Computed values

β-brass (CuZn) (Pm-3m) by BEEF-vdW => E_f -0.1 eV/atom; vs experimental value: formation enthalpy -23.45 kJ/mol (β′, 298 K)
orthorhombic CZSiS (Cu2ZnSiS4) (Pmn21) by hybrid DFT (HSE06) => E_f -0.7 eV/atom
orthorhombic tetrapotassium hexaniobate (K4Nb6O17) (Pna21) by optB86b-vdW => E_f -2.7 eV/atom
orthorhombic BaHgS2 (Pmc21) by optB86b-vdW => E_f -1.3 eV/atom
C15 LuRh2 (Fd-3m) by RPBE => E_f -0.7 eV/atom
tetragonal Ba4Ga4SnSe12 (P-421c) by r2SCAN+D3 => E_f -1.4 eV/atom
orthorhombic Ba2HgS5 (Pnma) by revTPSS => E_f -1.2 eV/atom
L12 PdAu3 by vdW-DF-cx => E_f -0.1 eV/atom; vs experimental value: PdAu3 (alloy, Fm-3m): formation enthalpy -32 kJ/mol (298 K, direct reaction calorimetry)
Cs2CrO4 (Pnma) by PBE+D3 => E_f -2.1 eV/atom; vs experimental value: formation enthalpy -1430 kJ/mol (298 K, thermochemical tables)
natisite-type Li2TiGeO5 by r2SCAN+D3 => E_f -2.6 eV/atom
CdI2-type vanadous chloride by r2SCAN+U+rVV10 => E_f -1.6 eV/atom; vs experimental value: formation enthalpy -1.561 eV/atom (298 K)
B2 zirconium cobalt (Pm-3m) by LAK => E_f -0.3 eV/atom; vs experimental value: formation enthalpy -71.6 kJ/mol (298 K, direct synthesis calorimetry)
orthorhombic ZrSnS3 (Pnma) by r2SCAN, corrected for spin-orbit coupling => E_f -1.3 eV/atom
CrP4 (C2/c) by MS2 => E_f -0.3 eV/atom
monoclinic Tl2SnS3 (C2/m) by DFT (r2SCAN) => E_f -0.5 eV/atom
rocksalt columbium carbide (Fm-3m) by r2SCAN-L => E_f -0.6 eV/atom; vs experimental value: formation enthalpy -138 kJ/mol (298 K)
orthorhombic yttrium tritelluride (YTe3) (Cmcm) by rVV10 => E_f -0.9 eV/atom
zabuyelite (dilithium carbonate) by SCAN => E_f -2.1 eV/atom; vs experimental value: formation enthalpy -1215.9 kJ/mol (298 K)
monoclinic Ba2ZnSi2O7 (C2/c) by r2SCANh => E_f -3.0 eV/atom
α-tetraphosphorus trisulfide by revPBE+D3 => E_f -0.1 eV/atom; vs experimental value: formation enthalpy -224.6 kJ/mol (298 K)
orthorhombic Tb4GaSbS9 (Aea2) by hybrid DFT (HSE06) => E_f -1.7 eV/atom
thortveitite-type Mn2P2O7 (C2/m) by BLYP => E_f -2.0 eV/atom
orthorhombic BaFeF4 (Cmc21) by B3LYP => E_f -3.4 eV/atom
orthorhombic CsNbB2O6 (Pmn21) by revTPSS => E_f -2.5 eV/atom